Task: estimate the PBE result for the zinc-blende CdO(110) surface (9.0 Å thick film).
Answer: theoretical electronic band gap 0.5 eV
As measured, bulk CdO (rock-salt, Fm-3m) has a band gap of 0.8 eV (298 K, indirect).

Task: estimate the PBE result for the (001) surface of NiB (Cmcm) (10.4 Å film) (remark: doubtful: it includes the strain energy of another functional's geometry).
Answer: surface energy σ 2.4 J/m^2

Task: estimate the PBE+D3(BJ) result for VSnSe4 (C2/m).
Answer: ΔE<sub>f</sub> -0.4 eV/atom

Task: estimate the revTPSS result for the (100) surface of In2TeS (Pmn21) (8.4 Å film).
Answer: ionisation energy 5.3 eV

Q: What does AM05 give for the Si<sub>2</sub>GeSn(11-20) surface (No. 156) (8.2 Å film with H-terminated surfaces)?
A: The ionisation energy is 4.5 eV.

Task: estimate the r2SCAN result for Ca<sub>8</sub>BiSb<sub>3</sub>O<sub>2</sub> (No. 38).
Answer: volume 26 A^3/atom

Q: What does PBE+U give for FeCoC<sub>2</sub>O<sub>6</sub> (No. 148)?
A: The largest local spin magnetic moment μ<sub>spin</sub> is 3.639 μB.

Q: What does PBE give for In substituting for Al in CuAlSi2N4 (I-4) (1 in 4)?
A: The substitution energy is 3.4 eV.

Q: What does r2SCAN give for Mo<sub>5</sub>As<sub>4</sub> (No. 87) (remark: doubtful: it includes the strain energy of another functional's geometry)?
A: The ΔE<sub>f</sub> is -0.3 eV/atom.

Task: estimate the PET-MAD-S 1.6 (machine-learned potential) result for the ZrTi<sub>4</sub>N<sub>5</sub>(100) surface (No. 12) (4.4 Å thick film).
Answer: surface energy σ 3.0 J/m^2

Q: What does r2SCAN+rVV10 give for the Pb<sub>4</sub>SnS<sub>4</sub>Se(100) surface (No. 107) (8.5 Å thick film)?
A: The electron affinity χ is 3.4 eV.

Task: estimate the PET-OMAD-S (machine-learned potential) result for a neutral P antisite on the As site (site 3 of 3) in Ga<sub>8</sub>PAs<sub>6</sub>Sb (No. 25) (pure-element reservoirs, 32-atom supercell).
Answer: formation energy -0.1 eV

Task: estimate the r2SCAN+D3(BJ) result for a Mg-on-Sb substitution in rhombohedral Sb<sub>2</sub>Te<sub>3</sub> (No. 166) (25% Mg substitution).
Answer: unit cell dimension a 4.244 angstrom, lattice parameter c 29.70 angstrom, average distance from the impurity site to the 6 nearest atoms 2.952 angstrom and ΔV/V (per-atom volumes) -5.554 %

Q: What does PET-OMAD-S+D3(BJ) (machine-learned potential) give for 4H-SnS<sub>2</sub> (No. 186)?
A: The volume is 21 A^3/atom.

Task: estimate the PBEsol result for a neutral C vacancy (site 4 of 6) in PbSiC2 (P3m1) (36-atom cell, from the pure elements).
Answer: formation energy 2.8 eV

Task: estimate the PBE+D3(BJ) result for the Al<sub>2</sub>GaP<sub>2</sub>As(11-20) surface (No. 156) (5.9 Å thick film).
Answer: ionisation energy 5.6 eV

Q: What does PBEsol give for the In(110) surface (No. 139) (13.5 Å thick film)?
A: The surface energy σ is 0.4 J/m^2.
In the lab, In (I4/mmm) shows a mean surface energy of 0.6 J/m².

Q: What does PBE+D3(BJ) give for an In-on-Mo substitution in molybdenite (MoS<sub>2</sub>) (No. 194) (substitution level 1/8)?
A: The substitution energy is 5.6 eV.

Task: estimate the r2SCAN result for a two-dimensional (2D) nanosheet of InGa<sub>3</sub>Te<sub>4</sub>.
Answer: mean 2D Young's modulus 56.94 N/m and enthalpy of mixing from the two-dimensional end members InTe and GaTe of the same structure type 14.51 meV atom⁻¹

Q: What does SevenNet-0 (machine-learned potential) give for a neutral Hf vacancy in Co<sub>2</sub>HfSi<sub>2</sub> (No. 139) (25-atom supercell, -1.5% in-plane biaxial strain, (001)-oriented in the ordered crystal's frame, pure-element reservoirs)?
A: The formation energy is 3.5 eV.

Q: What does PBEsol give for SnPbGe<sub>2</sub>Se<sub>4</sub> (No. 6)?
A: The hole effective mass (harmonic mean over directions) is 0.341 m0.

Task: estimate the PBE+D3(BJ) result for Sn<sub>3</sub>CuO<sub>4</sub> (No. 99).
Answer: unit cell dimension a 3.839 angstrom and lattice parameter c 8.839 angstrom

Task: estimate the vdW-DF result for the WMoC(11-20) surface (No. 156) (6.1 Å thick film).
Answer: density of states N(E) averaged over approximately E<sub>F</sub> ± 0.2 eV 0.822 states/eV per atom

Q: What does LDA give for the hexagonal ZnS(10-10) surface (13.1 Å thick film)?
A: The ionisation energy is 6.2 eV.
In experiments on ZnS (phase not stated), the ionisation energy is 7.5 eV (photothreshold).

Q: What does optB88-vdW give for the (11-20) surface of Ge3Si (P3m1) (4.0 Å film, hydrogen-capped)?
A: The theoretical lowest direct bandgap is 3.024 eV.

Task: estimate the r2SCAN result for a neutral Ta vacancy in K<sub>2</sub>TaNbO<sub>6</sub> (No. 225) (40-site supercell).
Answer: theoretical widest band gap in the vicinity of the Fermi level 1.379 eV and theoretical occupied-unoccupied gap 0.000 eV
In the lab, undoped KTa0.5Nb0.5O3 (alloy) shows a band gap of 3.6 eV.

Q: What does LDA give for the (010) surface of InGaAl2Sb4 (Cm) (8.8 Å film)?
A: The theoretical electronic band gap is 0.8 eV.

Task: estimate the CHGNet 0.3.0 (machine-learned potential) result for the InGaP<sub>2</sub>(100) surface (No. 31) (4.0 Å thick film).
Answer: surface energy σ 0.3 J/m^2

Task: estimate the PBEsol result for the FeB(001) surface (No. 63) (4.4 Å thick film).
Answer: work function φ 5.1 eV
In experiments on FeB (Pnma), the work function is 3.6 eV.

Task: estimate the LDA result for a (001)-oriented film of MoPt<sub>2</sub> (thickness of about 12 Å, with substitution of the outermost Pt by Ag).
Answer: work function φ 5.0 eV

Q: What does PBEsol give for the Al<sub>3</sub>NPAs(11-20) surface (No. 156) (3.7 Å thick film)?
A: The surface energy σ is 0.4 J/m^2.

Q: What does PBE0@PBE give for the InGaN<sub>2</sub>(010) surface (No. 8) (6.7 Å thick film)?
A: The theoretical lowest direct bandgap is 2.536 eV.
Experimentally, In0.5Ga0.5N (alloy, wurtzite, P63mc) has a band gap of 1.75 eV (film, 295 K, optical absorption).